{"compound": "ordered Si0.5Ge0.5C7", "space_group": "Imm2", "system": "biaxially strained by +3% in the (001) plane", "method": "GFN1-xTB (tight binding)", "calculated min. direct gap [eV]": 2.751}
{"compound": "Ta2O5", "space_group": "Cm", "system": "uniaxial strain ∥ [001]: +1.5%", "method": "DFT-PBE", "calculated min. direct gap [eV]": 3.098, "measured": "unstrained Ta2O5 (Amm2): band gap = 4.0 eV (powder, diffuse reflectance)"}
{"compound": "ordered Ga0.4Al0.6Sb", "space_group": "R3m", "method": "DFT (LDA)", "calculated min. direct gap [eV]": 0.556}
{"compound": "Zn6MgO7", "space_group": "Cm", "method": "PBE0@PBE", "calculated min. direct gap [eV]": 3.344}
{"compound": "rutile MgF2", "method": "HSE06@PBE", "calculated min. direct gap [eV]": 9.105, "measured": "band gap = 12.4 eV (reflectance)"}
{"compound": "GeSiN2O", "space_group": "Cm", "system": "under uniaxial strain of -1.5% in the [100] direction, other dimensions fixed", "method": "DFT (LDA)", "calculated min. direct gap [eV]": 3.469}
{"compound": "Fe3RuSi4", "space_group": "R3", "system": "biaxially strained by +1% in the (0001) plane", "method": "GW (G0W0@PBE)", "remark": "doubtful: the step to a band edge, which was taken from another method's bands, may not hold here", "calculated min. direct gap [eV]": 0.206}
{"compound": "Be4TeSe3", "space_group": "P-43m", "method": "DFT-PBE", "calculated min. direct gap [eV]": 2.002}
{"compound": "h-BN", "space_group": "P63/mmc", "method": "mBJ", "calculated min. direct gap [eV]": 5.350, "measured": "BN (hexagonal (layered), P63/mmc): smallest direct gap = 6.42 eV (film, 300 K, photocurrent excitation spectroscopy)"}
{"compound": "Cu2GaAlO4", "space_group": "P-3m1", "system": "-1.2% biaxial strain in the (0001) plane", "method": "DFT-HSE06", "calculated min. direct gap [eV]": 4.038}
{"compound": "MgCdSe2", "space_group": "P3m1", "method": "DFT-HSE06", "calculated min. direct gap [eV]": 2.410}
{"compound": "orthorhombic CaCsI3", "space_group": "Pnma", "method": "DFT-PBEsol", "calculated min. direct gap [eV]": 3.429}
{"compound": "ordered Ga0.25Sc0.75N", "space_group": "P-43m", "method": "GW (G0W0@PBE)", "calculated min. direct gap [eV]": 2.916}
{"compound": "RbCaInP2", "space_group": "P-4m2", "method": "DFT (LDA)", "calculated min. direct gap [eV]": 0.821}
{"compound": "AlB3N4", "space_group": "Imm2", "system": "6 GPa", "method": "HSE06@PBE", "calculated min. direct gap [eV]": 3.696}
{"compound": "orthorhombic CaCl2", "space_group": "Pnnm", "system": "biaxially strained by +2% in the (100) plane", "method": "DFT-HSE06", "calculated min. direct gap [eV]": 7.026, "measured": "unstrained CaCl2 (Pnnm): band gap = 10.5 eV (single crystal, XPS and quantum yield)"}